HISS gives Ni$_5$Pd$_2$Fe (space group I4/mmm) (remark: doubtful: the cells may be in different spin or electronic states, so their differences needn't come from the stated change) a near-Fermi-level density of states (DOS, window half-width ≈ 0.4 eV) of 0.272 states/eV per atom, a degree of spin polarisation around E$_F$ of -14.63 % and a largest on-site spin moment of 3.320 μB.
SCAN+rVV10 gives neutral V$_{O}$ in FeBaTeO$_6$ (space group P312) (periodic cell with 27 atoms) a theoretical largest gap near E$_F$ of 0.645 eV and a theoretical HOMO-LUMO gap of 0.645 eV.
optB88-vdW gives Sb$_{Te}$ in W$_2$Se$_3$Te (space group Pmm2) (1/4 substitution) (remark: doubtful: it includes the strain energy of another functional's geometry) a ΔE$_{sub}$ of 1.21 eV.
r2SCAN+rVV10 gives a (11$\bar{2}$0) slab of WCrN$_2$ (space group R3m) (film thickness 8.5 Å) (remark: not the ground state) a total magnetic moment per atom of 0.83 μB/atom.
PBEsol+D3(BJ) predicts that Se substituting for I in Cs2CaCl2I2 (space group I4/mmm) (1 in 10) has a total spin magnetic moment of the cell of 1 μB and a largest on-site spin moment of 0.836 μB.
DFT-r2SCAN predicts that Cd$_{Al}$ (8-fold site) in Al$_3$Co$_2$Nb (space group P4/mmm) (1/12 substitution) has an a of 2.863 Å, a unit cell dimension c of 9.734 Å, an avg. dopant–NN distance (8 neighbors) of 2.557 Å and a volume change per atom of 2.176 %.
vdW-DF-cx gives Sn$_{Sb}$ (site 2 of 4) in Al$_7$GaAs$_4$Sb$_4$ (space group R3m) (1/12 substitution) (remark: doubtful: it includes the strain energy of another functional's geometry) a ΔE$_{sub}$ of 0.68 eV.
DFT-PBEsol predicts that GeSi$_3$C$_3$Sn (space group Amm2) (remark: without LO-TO splitting) has a highest optical phonon frequency at Γ of 756 cm⁻¹.
DFT-PBEsol gives neutral V$_{Nb}$ (14-fold site) in InNb$_3$ (space group P4/mmm) (supercell size: 32 atoms, chemical potential limit: Nb-rich) a formation energy E$_f$ of 3.05 eV.
DFT-r2SCAN gives a (11$\bar{2}$0) slab of Al$_6$Cu$_2$AgNi (space group P3m1) (film thickness 8.3 Å) a mean nearest-neighbour (NN) spacing of 2.446 Å, a film thickness (nucleus to nucleus) of 6.504 Å and a smallest interatomic separation of 2.321 Å.
DFT (LDA) gives a neutral Hf vacancy in CsRbAg2HfSe4 (space group P2) (36-atom cell) (remark: doubtful: the moment doesn't fit the electron count, so bands are partly filled on this k-mesh) a total spin magnetic moment of the cell of 1.5 μB and a largest on-site spin moment of 0.212 μB.
DFT-PBEsol gives Cd$_{Na}$ in N-phase sodium niobate (1/8 substitution) an a of 5.485 Å, a unit cell dimension c of 13.63 Å, an avg. dopant–NN distance (6 neighbors) of 2.451 Å and a volume change per atom of -0.790 %.
DFT-HSE06 gives neutral C$_{i}$ in Ni$_2$CoSb (space group P4/mmm) (32-atom cell, μ$_i$ = μ$_i$(pure element)) (remark: doubtful: it includes the strain energy of another functional's geometry) a formation energy E$_f$ of 0.06 eV.
DFT-r2SCAN predicts that neutral V$_{Cu}$ (next to 4 Cu and 8 Pt) in CuPt$_2$ (space group P$\bar{1}$) (periodic cell with 36 atoms) has an avg. 1NN radial relaxation around the defect (+ outward, − inward) of -0.018 Å and a maximum displacement of a host atom from its unrelaxed position of 0.036 Å.
DFT-r2SCAN gives a Bi-on-Al substitution in B8 aluminum arsenide (12.5% Bi doping) an a of 3.800 Å, a unit cell dimension c of 6.183 Å, an avg. dopant–NN distance (6 neighbors) of 2.837 Å and a volume change per atom of 7.270 %.
MACE-MPA-0 (machine-learned potential) gives Hg2Zn4S2TeSe3 (space group Cm) a VRH shear modulus G of 18.01 GPa, a Young's modulus (Voigt–Reuss–Hill average) of 47.88 GPa, a max. Γ phonon freq. (computed cell) of 277.9 cm⁻¹, a mixing energy relative to HgZn$_2$SSe$_2$ and HgZn$_2$STe$_2$ in the P3m1 structure of 3.74 meV per atom, a ν (Hill average) of 0.330 and a longitudinal sound velocity v$_l$ (polycrystalline) of 3.466 km/s.
CAM-B3LYP gives Lu$_{In}$ in β-indium monoselenide (space group P6$_3$/mmc) (1/16 substitution) a theoretical largest gap near E$_F$ of 3.259 eV and a theoretical HOMO-LUMO gap of 3.259 eV. Experiment gives InSe (P63/mmc) a band gap of 1.34 eV (as the energy of the lowest free exciton, at 17 K, by optical absorption, on a single crystal).
DFT-r2SCAN gives a (1 0 1) slab of rutile molybdenum dioxide (space group P4$_2$/mnm) (film thickness 5.2 Å) a WF of 4.54 eV. As measured, MoO2 (P21/c) has a work function of 5.9 eV (photoemission spectroscopy).
BEEF-vdW gives Cl$_{O}$ in tetragonal Rh$_2$CuO$_4$ (1/16 substitution) a near-Fermi-level density of states (DOS, window half-width ≈ 0.4 eV) of 0.770 states/eV per atom, a degree of spin polarisation around E$_F$ of -15.86 %, a total spin magnetic moment of the cell of 2.283 μB and a largest on-site spin moment of 0.239 μB.
PBEsol+DMFT gives a (0 1 0) slab of Cu$_3$NiPt (space group Imm2) (film thickness 3.5 Å) a largest persistent d-electron local moment in the paramagnet of 0.705 μB, a largest unscreened (instantaneous) d-shell local moment of 1.026 μB and a mass enhancement m*/m of 2.122.
SevenNet-0 (machine-learned potential) gives Cd$_6$SSe$_5$ (space group P31m) an incompressibility of 46 GPa.
r2SCAN+D3(BJ) predicts that MoW$_2$ZrS$_8$ (space group Pmm2) has a reflectance (589 nm) of 32.96 %, a real part of the complex refractive index at 589 nm of 3.557, a real part of the complex refractive index at 193 nm of 2.280 and an optical extinction coefficient at a wavelength of 193 nm of 2.219.
DFT-HSE06 predicts that a (1 1 0) slab of tetragonal germanium phosphide (film thickness 7.5 Å) has a theoretical VBM–CBM gap of 0.00 eV. Experiment gives bulk GeP (C2/m) a band gap of 0.9 eV.
DFT-PBEsol predicts that Zn$_{In}$ (site 1 of 2) in Al$_3$Ga$_3$In$_2$P$_8$ (space group Pm) (1/4 substitution) has a ΔE$_{sub}$ of 0.48 eV.
r2SCAN+D3(BJ)+SOC gives a sheet of Sn4PtS9Se (space group Cm) (1 layer) a cleavage energy E$_{cl}$ of 0.30 J/m^2.
v2-sregTM gives a (11$\bar{2}$0) slab of AlNiPdHf (space group P$\bar{6}$m2) (film thickness 10.4 Å) a near-Fermi-level density of states (DOS, window half-width ≈ 0.2 eV) of 0.635 states/eV per atom.
vdW-DF-cx predicts that substitutional vanadium on the Ti site (5-fold site) in Ti$_5$P$_3$ (space group P6$_3$/mcm) (1/20 substitution) has a near-Fermi-level density of states (DOS, window half-width ≈ 0.4 eV) of 0.844 states/eV per atom.
DFT-r2SCAN gives the (11-20) surface of CaCu2Al (space group R3m) (6.3 Å film) a theoretical VBM–CBM gap of 0.00 eV.
DFT-HSE06 gives a (1 0 0) slab of Pd$_8$Cr (space group I4/mmm) (film thickness 12.3 Å) (remark: not the ground state) a total magnetic moment per atom of 0.18 μB/atom.
HISS+SOC gives a (100) film of NiNbAs (~9 Å thick) a WF of 5.15 eV.
DFT-HSE06 gives the (11-20) surface of SrNiH6 (space group R-3m) (9.3 Å film) a film thickness (nucleus to nucleus) of 9.100 Å and a smallest interatomic separation of 1.472 Å.
DFT-r2SCAN gives Ru$_2$Ba$_3$O$_7$ (space group I4/mmm) an a of 4.034 Å and a unit cell dimension c of 21.23 Å.